Al3 Mo1 Rh2 (P4/mmm) by HLE17 => electronic DOS in a window of about ±0.2 eV centered on the Fermi energy 0.490 states/eV per atom, spin polarisation of the electronic states near the Fermi level 28.47 %, highest spin moment of any atom 1.151 μB
FeNiP (P-62m), on the lattice of FeNiAs by GGA-PBEsol => electronic DOS in a window of about ±0.2 eV centered on the Fermi energy 0.826 states/eV per atom, spin polarisation of the electronic states near the Fermi level -54.47 %, highest spin moment of any atom 1.610 μB, magnetocrystalline anisotropy energy (positive for an easy axis) -0.013 meV atom⁻¹, E_MCA/V (easy axis positive) -0.176 MJ/m³, orbital part of the moment on the most strongly magnetic element 0.048 μB
Al1 Co1 Ru1 (P3m1), in the unit cell of CoAgAl by GGA-PBEsol => B_0 112 GPa
Co9InSn2 (P-3m1) by MACE-MPA-0 (machine-learned potential) => E_f 0.15 eV atom⁻¹
Cr1 Cu1 O3 S1 Sr2 (Pmmn), parallel spins by TASK => highest spin moment of any atom 2.949 μB
Co2 Hf1 Sn1 (Pm-3m) by PET-OMat-S (machine-learned potential) => polycrystalline shear modulus in the Voigt-Reuss-Hill approximation 65.61 GPa, Hill Young's modulus E_H 168.8 GPa, maximum zone-centre phonon frequency ω_max of the modelled cell 194.6 cm-1, total energy with respect to the Fm-3m-ordered phase 121.5 meV atom⁻¹, Poisson's ratio (Hill) 0.287, polycrystalline longitudinal sound velocity 4.457 km s⁻¹
Hf1 Mo1 Se3 Te1 (P3m1) by PBEsol+DMFT => largest screened d-shell local moment in the paramagnetic phase 0.304 μB, largest instantaneous d-shell moment m_inst 1.930 μB, quasiparticle mass enhancement 1.192
Ca3 Ge1 O1 (Imma), under uniaxial strain of +2% in the [100] direction, other dimensions fixed by HSE03 => theoretical lowest direct bandgap 0.438 eV [observed: Ca3 Ge1 O1 (Imma): optical gap = 0.8 eV (from a Tauc plot for a direct gap, at room temperature, by diffuse reflectance, on a pressed powder)]
RhCu3Al4 (P4/mmm) by optB88-vdW (remark: doubtful: it includes the strain energy of another functional's geometry) => E_f -0.38 eV atom⁻¹
Heusler MnCo2Si (Fm-3m), -2.4% biaxial strain in the (001) plane by DFT-LDA => magnetic moment per atom 1.22 μB/atom [observed: unstrained MnCo2Si (Fm-3m): saturation moment per atom = 1.27 μB]
Ga2 Mn2 Si1 Y2 (C2/m) by PET-OMat-S (machine-learned potential) => volume per atom 19.0 Å³ per atom
Ag3 Sc3 Te8 V1 (R-3m) by HSE => magnetic moment per atom 0.12 μB/atom
Ba2 Br1 H3 (P-3m1) by r²SCAN => E_f -1.20 eV atom⁻¹
Ba3SrMn2O6 (C2) by DFT-LDA => magnetic moment per atom 0.57 μB/atom
Co5 Mn2 Pt1 (P4mm), biaxial ε_∥ = +2%, (110) plane by r²SCAN => electronic DOS in a window of about ±0.2 eV centered on the Fermi energy 0.655 states/eV per atom, spin polarisation of the electronic states near the Fermi level -55.54 %, highest spin moment of any atom 3.684 μB
Ag2 F6 Mn1 (C2/m) by SOGGA11-X => magnetic moment per atom 0.33 μB/atom